Computed values

Crystal & Space group & Theory & Volume per atom [A^3/atom] & measured \\
\hline
spinel Li2MoO4 & - & r2SCAN+U & 10.6 & Li2MoO4 (R-3): volume = 13.49 Å³/atom (150 K, diffraction) \\
NaBe4TaO7 & P63mc & DFT (r2SCAN) & 8.8 & - \\
Zn3H2O2 & P-4m2 & DFT (r2SCAN) & 11.3 & - \\
K1 Na3 Pb4 Se4 Te2 & R-3m, rhombohedral & r2SCAN+rVV10 & 30.1 & - \\
tau-Co21Al2B6 & - & DFT (r2SCAN) & 9.7 & - \\
Ba1 Be1 F2 H2 & Pnma, orthorhombic & DFT (r2SCAN) & 13.3 & - \\
Cd1 Cl1 H1 O1 & P-3m1, trigonal & HSE06+D3 & 15.3 & Cd1 Cl1 H1 O1 (P63mc): volume = 14.87 Å³/atom (diffraction) \\
Sc2O & P-3m1 & r2SCAN+rVV10 & 15.3 & - \\
Al6 Cr1 O24 Si1 V4 & P1, triclinic & DFT (r2SCAN) & 11.6 & - \\
CuCoO2 delafossite & - & r2SCAN+U & 9.8 & volume = 10.05 Å³/atom (diffraction) \\
Ni1 S6 Ta2 & Cc, monoclinic & r2SCAN+rVV10 & 19.5 & - \\
Ba2 F1 Ga1 Hf1 O5 & I4mm, tetragonal & DFT (r2SCAN) & 13.8 & - \\
Ga1 In1 Li2 Se6 Si2 Te2 & P1, triclinic & r2SCAN+rVV10 & 26.1 & - \\
Ca1 Dy2 O4 & Fd-3m, cubic & r2SCAN+rVV10 & 15.7 & - \\
Al1 Cu12 Ga3 & Im-3m, cubic & DFT (r2SCAN) & 12.1 & - \\
C6 Cs1 & R-3m, rhombohedral & r2SCAN+rVV10 & 13.4 & - \\
Cs1 Mo3 Rb1 Sb3 Se3 Tc3 & P21/m, monoclinic & r2SCAN+rVV10 & 26.2 & - \\
Cu3 Nd3 Sb4 & R-3m, rhombohedral & r2SCAN+rVV10 & 24.4 & - \\
Bi6 Ni1 Rh2 & Cm, monoclinic & DFT (r2SCAN) & 25.5 & - \\
Al12 Ba7 K1 Na1 O24 Te1 & Pm, monoclinic & DFT (r2SCAN) & 19.6 & - \\
K1 Rh2 Sb2 & Pnma, orthorhombic & r2SCAN+rVV10 & 23.5 & - \\
Au2Nb4N3 & R-3m & DFT (r2SCAN) & 13.1 & - \\
Co4 Fe3 V1 & R-3m, rhombohedral & DFT (r2SCAN) & 11.6 & - \\
Ba1 Nd5 Te8 & I-4, tetragonal & r2SCAN+rVV10 & 31.9 & - \\
Li4GaAl3O8 & R-3m & DFT (r2SCAN) & 8.2 & - \\
HgP2 & P63/mmc & vdW-DF-cx & 21.8 & - \\
(CPSF6)(C2PF6)(C2SF6)14 & Pm & r2SCAN+rVV10 & 13.0 & - \\
TaW3 & C2/m & DFT (r2SCAN) & 16.3 & - \\
Au5 Br1 F36 Ru1 Sb5 & P-1, triclinic & r2SCAN+rVV10 & 15.0 & - \\
B5 Ba10 Cu1 N12 & Imma, orthorhombic & r2SCAN+rVV10 & 19.7 & - \\
Ru2GaAlSi & I4mm & DFT (r2SCAN) & 13.3 & - \\
Ca4 O5 Pb1 & I4, tetragonal & hybrid DFT (HSE06) & 14.7 & - \\